Computed values

PBE run on AgSb3 in Pm-3m (remark: doubtful: the k-mesh, or the interpolation on it, may be too coarse) finished: density of states within about 0.2 eV of the Fermi energy = 0.619 states/eV per atom, Fermi-surface average of v_F = 6.929 10⁵ m/s
rev-vdW-DF2 run on IrS2 in P-3m1 finished: density of states within about 0.2 eV of the Fermi energy = 0.526 states/eV per atom, Fermi-surface average of v_F = 4.246 10⁵ m/s
GFN1-xTB (tight binding) run on SiC in P6_3/mmc finished: atomic volume = 17.4 Å^3/atom; vs lab value: SiC (R3m): volume 10.33 Å³/atom (diffraction)
PET-MAD-S 1.6 (machine-learned potential) run on Ti4CN3 in Pmmm (remark: without LO-TO splitting) finished: highest phonon wavenumber at q = 0 (without LO–TO splitting) = 620 cm^-1
PBEsol run on Mg2N2O7 in C2/m (remark: doubtful) finished: hole effective mass (harmonic mean over directions) = 3.111 m0
rev-vdW-DF2 run on InBiS2 in P3m1 finished: a-axis lattice constant = 4.623 Å, length of lattice vector c = 7.947 Å, ρ_calc = 4.380 g/cm^3, average nearest-neighbor distance = 2.689 Å, distance from sulfur to the closest atom in its first coordination shell = 2.538 Å, maximum first-shell S–neighbour separation r_max = 2.748 Å
PBE+U run on CaMn2B2O6 in I4/mcm finished: largest atomic spin magnetic moment = 4.590 μ_B
PBE run on CoNi2Si6 in P-3m1, -1.5% biaxial strain in the (0001) plane finished: a-axis lattice constant = 3.763 Å, length of lattice vector c = 9.426 Å, ρ_calc = 4.954 g/cm^3, average nearest-neighbor distance = 2.301 Å, distance from cobalt to the closest atom in its first coordination shell = 2.289 Å, maximum first-shell Co–neighbour separation r_max = 2.300 Å
r2SCAN run on Ti3SiGe4 in P3m1 finished: formation energy from the elements = 0.37 eV per atom
LDA run on AlGaSe3 in R32 finished: lowest Γ-point phonon frequency excluding acoustic modes (imaginary reported as negative) = 74.17 cm^-1
MACE-MPA-0 (machine-learned potential) run on Zr2V3N5 in R-3m finished: elastic constant C44 = 123.7 GPa, Voigt-Reuss-Hill Poisson ratio ν_VRH = 0.313, polycrystalline longitudinal elastic wave velocity v_l = 7.609 km s⁻¹, transverse wave speed c_T in a polycrystalline solid = 3.967 km s⁻¹, Debye temperature from elastic constants = 610.5 K
HSE06@PBE run on In2SeS in R3m, +3.38% shear strain between [1-100] and [0001] finished: theoretical lowest direct band-gap energy E_dir = 0.923 eV